{"compound": "rhombohedral Hf₂NiFeO₆", "space_group": "#146", "method": "DFT (PBEsol)", "maximum local spin moment [Bohr magnetons]": 3.662}
{"compound": "MgTaCo4Ga2", "space_group": "P4/mmm", "method": "DFT (r2SCAN)", "electronic DOS in a window of about ±0.2 eV centered on the Fermi energy [states/eV per atom]": 0.487, "electron spin polarization in an energy window around EF [%]": 46.89, "maximum local spin moment [Bohr magnetons]": 0.550}
{"compound": "monoclinic CdLiI₃", "space_group": "#12", "method": "SCAN", "remark": "doubtful: it includes the strain energy of another functional's geometry", "ΔHf [eV/atom]": -1.07}
{"compound": "tetragonal Cu₂Lu₂S₅", "space_group": "#84", "method": "hybrid DFT (HSE06)", "volume per atom [Å3/atom]": 19.6}
{"compound": "CoRh2Se2O2", "space_group": "Imma", "method": "PBEsol+DMFT", "largest screened d-shell local moment in the paramagnetic phase [Bohr magnetons]": 1.242, "instantaneous d-shell moment (maximum over sites) [Bohr magnetons]": 1.767, "quasi-particle mass in units of the bare band mass": 2.672}
{"compound": "tetragonal BaCsP", "space_group": "#129", "method": "hybrid DFT (HSE06)", "crystallographic density Dx [g/cm3]": 3.862, "mean nearest-neighbour (NN) spacing [angstrom]": 3.293, "unit-cell edge length a [angstrom]": 5.633, "c-axis length [angstrom]": 8.160, "mean distance d_avg of the 4 nearest atoms from the Ba site [angstrom]": 3.210}
{"compound": "orthorhombic ordered Sr₀.₅Ca₀.₅PbSe₂", "space_group": "#74", "method": "hybrid DFT (HSE06)", "crystallographic density Dx [g/cm3]": 6.104, "mean nearest-neighbour (NN) spacing [angstrom]": 3.052, "unit-cell edge length a [angstrom]": 8.701, "length of lattice vector b [angstrom]": 8.715, "c-axis length [angstrom]": 12.31, "mean distance d_avg of the 6 nearest atoms from the Se site [angstrom]": 3.079}
{"compound": "orthorhombic WScN₃", "space_group": "#26", "method": "PET-MAD-S 1.6 (machine-learned potential)", "shear modulus (VRH average) [GPa]": 66.45, "Hill-averaged Young's modulus [GPa]": 176.3, "Poisson's ratio (Hill)": 0.327, "speed of sound (longitudinal, polycrystalline) [km/s]": 5.826, "aggregate shear-wave velocity VS [km/s]": 2.956, "elastic-constant Debye temperature TD [K]": 432.9}
{"compound": "trigonal ordered VPtSe₂.₅Te₁.₅", "space_group": "#156", "system": "FM", "method": "DFT (LDA)", "remark": "doubtful: it includes the strain energy of another functional's geometry", "ΔHf [eV/atom]": -0.39}
{"compound": "tetragonal AlCo₃S₄", "space_group": "#121", "method": "DFT (PBEsol)", "net magnetic moment μ [Bohr magnetons per atom]": 0.15}
{"compound": "ZnAl2Se4", "space_group": "R-3m", "system": "+1% biaxial strain in the (0001) plane", "method": "DD-r2SCANH", "computed smallest direct gap [eV]": 2.568, "lab value": "unstrained ZnAl2Se4 (I-4): band gap 3.52 eV (13 K, optical energy gap)"}
{"compound": "triclinic Cu₄Co₂Al", "space_group": "#1", "method": "MACE-MPA-0 (machine-learned potential)", "volume per atom [Å3/atom]": 11.8}